Simulation summary

Within r2SCAN+D3(BJ), Ca2AsH in P4/nmm, tetragonal is found to have a formation energy per atom of -1.16 eV/atom.
Within HSE, YSc5Rh3Pd3 in Imm2, orthorhombic is found to have a formation energy per atom of -1.10 eV/atom.
Measurements on RhO2 (P42/mnm) find a formation enthalpy of -0.8462 eV/atom (powder, 298.15 K, solid-state EMF cell). pyrite-type rhodium(IV) oxide was studied in GGA-PBEsol, where its formation energy per atom equals -0.84 eV/atom.
Hf2Pt3S7Se3 in Cm, monoclinic was studied in rVV10, where its formation energy per atom equals -0.81 eV/atom.
SrIrO3 in P6_3mc, hexagonal was studied in vdW-DF-cx (remark: doubtful: it includes the strain energy of another functional's geometry), where its formation energy per atom equals -1.85 eV/atom.
Experiment gives Ag2WO4 (phase not stated) a formation enthalpy of -221.2 kcal/mol (298 K). Within HSE, cubic disilver tungstate is found to have a formation energy per atom of -1.27 eV/atom.
Within DFT-LDA, FePt4Pd in P4/mmm (remark: doubtful: it includes the strain energy of another functional's geometry) is found to have a formation energy per atom of -0.08 eV/atom.
PrCu2Ge2 in I4/mmm, tetragonal was studied in GGA-PBEsol, where its formation energy per atom equals -0.53 eV/atom.
Ba2In5AlGa2 in P-4m2, tetragonal was studied in TM (remark: doubtful: it includes the strain energy of another functional's geometry), where its formation energy per atom equals -0.38 eV/atom.
Ba4Mg3 in I4/mmm, tetragonal was studied in DFT-LDA (remark: doubtful: it includes the strain energy of another functional's geometry), where its formation energy per atom equals 0.01 eV/atom.
Within HSE, Y6C2NTe3 in C2/m, monoclinic (remark: doubtful: it includes the strain energy of another functional's geometry) is found to have a formation energy per atom of -1.25 eV/atom.
Within r2SCAN+D3(BJ)-ATM, Cu2GeSeS2 in Cc is found to have a formation energy per atom of -0.40 eV/atom.
La3Pt4Ge2 in C2/m, monoclinic was studied in GGA-PBEsol, where its formation energy per atom equals -1.03 eV/atom.
Within TM, Hf2IrSi2 in Immm, orthorhombic (remark: doubtful: it includes the strain energy of another functional's geometry) is found to have a formation energy per atom of -1.05 eV/atom.
TaMoSe4 in Cm was studied in r2SCAN+SOC (remark: doubtful: it includes the strain energy of another functional's geometry), where its formation energy per atom equals -0.84 eV/atom.
ScIn3Ti2Zn2N2 in Fmmm, orthorhombic was studied in GGA-PBEsol, where its formation energy per atom equals -0.25 eV/atom.
CaLaYAg in P4mm, tetragonal was studied in HSE (remark: doubtful: it includes the strain energy of another functional's geometry), where its formation energy per atom equals -0.12 eV/atom.
Within r²SCAN, Hf4Ir4Co4ZnIn3 in P-43m, cubic (remark: doubtful: it includes the strain energy of another functional's geometry) is found to have a formation energy per atom of -0.58 eV/atom.
VMoAs4 in Cm was studied in HSE (remark: doubtful: it includes the strain energy of another functional's geometry), where its formation energy per atom equals -0.40 eV/atom.
An isolated sheet of La2GeI2 in R-3m, rhombohedral (number of layers: 1) was studied in DFT-LDA (remark: doubtful: it includes the strain energy of another functional's geometry), where its formation energy per atom equals -1.43 eV/atom.
Y4Zr3O12 in R-3 was studied in HSE, where its formation energy per atom equals -3.68 eV/atom.
Within DFT-LDA, CsRbLi2Cd2Te4 in C222 is found to have a formation energy per atom of -0.89 eV/atom.
Within HSE, LiBaBi in P6_3/mmc, hexagonal is found to have a formation energy per atom of -1.00 eV/atom.
MgAl2SnAs4 in I-42m, tetragonal was studied in HSE, where its formation energy per atom equals -0.51 eV/atom.
Within rev-vdW-DF2, SbAsSSe2 in Cm, monoclinic is found to have a formation energy per atom of -0.24 eV/atom.
Hf5In in P-62m, hexagonal was studied in HSE (remark: doubtful: it includes the strain energy of another functional's geometry), where its formation energy per atom equals -0.07 eV/atom.
Experiment gives Rb2TaCl6 (phase not stated) a formation enthalpy of -1669 kJ/mol (single crystal, 298 K). Rb2TaCl6 in Fm-3m, cubic was studied in PET-MAD-S 1.6 (machine-learned potential), where its formation energy per atom equals -1.91 eV/atom.
ZrPtSe4 in C2/m, monoclinic was studied in rVV10, where its formation energy per atom equals -0.79 eV/atom.
Within GGA-PBEsol, Ti2Pd3Ag in P4/mmm, tetragonal is found to have a formation energy per atom of -0.44 eV/atom.
TaNbSe8ICl in P1 was studied in rev-vdW-DF2, where its formation energy per atom equals -0.56 eV/atom.
Within r2SCAN+SOC, Ta5Nb2C7 in R-3m is found to have a formation energy per atom of -0.73 eV/atom.
Fe2PdNi5 in Pbam, orthorhombic was studied in r²SCAN, where its formation energy per atom equals -0.11 eV/atom.